Computed values

Ni$_{3}$Pt in No. 194; OFR2; magnetic moment per atom 0.6 μ_B/atom [measured: Ni0.75Pt0.25 (alloy): saturation moment per atom 0.44 μB]
CoGeMn in No. 46; DFT-r2SCAN; magnetic moment per atom 1.5 μ_B/atom [measured: CoGeMn (orthorhombic TiNiSi-type, Pnma): saturation moment per atom 1.287 μB (literature measurement)]
BaC$_{2}$O$_{5}$ in No. 8; DFT-HSE06 (remark: without LO-TO splitting); top zone-centre optical mode 1748 cm-1
O$_{3}$TaTl in No. 12; DFT-r2SCAN; magnetic moment per atom 0.0 μ_B/atom
Mg3Ta5Au4 in P4/mmm; DFT-PBEsol; B$_{0}$ 131 GPa
KSn2Br5 in I4/mcm, (301) surface; r2SCAN+rVV10; surface energy 0.3 J/m2
Ag$_{3}$O$_{5}$Rb$_{11}$ in No. 166; r2SCAN+rVV10; lowest principal plasma energy 0.09 eV; ratio of the second-largest to the largest principal plasma energy 1; flat-surface absorptance averaged over the solar spectrum 63 %; light transmittance τ$_{v}$ of a layer of thickness 10 nm under daylight illumination 86 %; localised surface plasmon Q factor (−ε$_{1}$/ε$_{2}$) for 633 nm light 0.00; reflectance at 633 nm 12 %
Zr2SnGeTe2 in P4/nmm; DFT-r2SCAN; theoretical energy gap 0.0 eV
La$_{10}$O$_{10}$Se$_{9}$ in No. 2, temperature: 300; Boltzmann equation in PET-MAD, on a structure that the potential relaxed and DFT didn't; κ$_{C}$/(κ$_{P}$ + κ$_{C}$) at 300 K (phonon BTE, ML potential) 21.41 %; relative contribution of four-phonon processes to the scattering of heat-carrying modes at 300 K, from the Boltzmann transport equation with a machine-learned potential 5.5 %; MLIP-BTE mean free path Λ$_{50}$ at 50% thermal conductivity accumulation at 300 K 12.1 nm; aa component of the lattice thermal conductivity tensor at 300 K (phonon Boltzmann equation, ML interatomic potential) 2.12 W/(m K); lattice thermal conductivity κ$_{b}$ at 300 K from BTE calculations with an ML potential 2.21 W/(m K); phonon thermal conductivity along the c axis at 300 K from the BTE with an ML potential 1.27 W/(m K)
CrLi$_{6}$Mg$_{3}$O$_{12}$Si$_{2}$ in No. 1; r2SCAN+U; B$_{0}$ 88 GPa
Ba$_{4}$P$_{2}$Pd in No. 122, temperature: 600, bands: hse06, carriers: electrons, doping: 19; strained cells' levels (r2SCAN, without spin-orbit coupling); deformation potential Ξ of the conduction band 2.2 eV
Mo$_{2}$O$_{11}$P$_{2}$ in No. 42, temperature: 300; DFT-r2SCAN; phonon thermal conductivity along the c axis at 300 K from r2SCAN Boltzmann transport calculations 1.29 W/(m K)
Se$_{2}$Zr in No. 227; r2SCAN+rVV10, without spin-orbit coupling, over all directions; electron effective mass 0.28 mₑ
CuO$_{6}$Pt$_{3}$ in No. 65; r2SCAN+U (remark: the magnetic order is undecided); largest atomic magnetic moment 0.62 μ_B; magnetisation μ$_{0M}$ 0.09 T; magnitude of the spin polarization at the Fermi level 47 %; ferromagnetic stabilization energy relative to the lowest competing magnetic order 1 meV per magnetic atom
Li$_{2}$O$_{5}$Si$_{2}$ in No. 44; DFT-r2SCAN; theoretical energy gap 5.3 eV
HOSc in No. 62; DFT-HSE06; κ$_{ph}$ at 300 K along the most thermally conductive direction, from the BTE at the HSE06 level 9.87 W/(m K)
Ga$_{4}$Se$_{5}$Zn in No. 164, gap: HSE06, wavelength: 589, thickness: 500; r2SCAN with spin-orbit coupling, by independent particles and with the shift to HSE06's gap (remark: rough); linear absorption coefficient at a wavelength of 589 nm including spin-orbit effects 0.87 per μm
Sb$_{4}$SiSnZn$_{2}$(2 1 1) slab in No. 82; DFT-r2SCAN; surface energy 0.6 J/m2
Ni$_{2}$O$_{8}$PdPtZn$_{2}$ in No. 17, temperature: 300, grain: 50; r2SCAN+U; r2SCAN+U BTE 4ph share of heat-carrying phonon scattering at T = 300 K 3.9 %; phonon mean free path at 50% cumulative lattice thermal conductivity at 300 K (BTE, r2SCAN+U) 255.5 nm; r2SCAN+U lattice thermal conductivity at 300 K for a grain size of 50 nm, normalized to the bulk value 22 %
AlI$_{2}$La$_{2}$ in No. 164; DFT-r2SCAN; B$_{0}$ 14 GPa
ordered BeSe$_{0.5}$S$_{0.5}$ in No. 122; DFT-HSE06; magnetic moment per atom 0.0 μ_B/atom
Co$_{5}$Fe$_{11}$ in No. 123; DFT-r2SCAN; theoretical energy gap 0.0 eV
AlGa$_{2}$LiN$_{4}$Sr in No. 84; r2SCAN+rVV10; average volume per atom 12 Å3/atom
InLiSb$_{4}$ in No. 22; DFT-HSE06; theoretical minimum direct energy gap 1.37 eV